Simulation summary

NaZn$_2$AlS$_4$ (space group I$\bar{4}$2m)
functional: HSE06
enthalpy of formation: -1.12 eV/atom

PbCl4 (space group I-42m)
functional: rVV10
cell volume per atom: 29.7 Å3/atom
observed: PbCl4 (C2/c): volume = 30.40 Å³/atom (150 K, diffraction)